First-principles data

Q: What does DFT (r2SCAN) give for Sr2LuRuO6 (space group P21/c)?
A: The volume is 13.3 Å³ per atom.
Measurements on Sr2LuRuO6 (P21/c) find a volume of 13.36 Å³/atom (diffraction).

Q: What does DFT (r2SCAN) give for Ti3SiO (space group Cmcm)?
A: The volume is 13.0 Å³ per atom.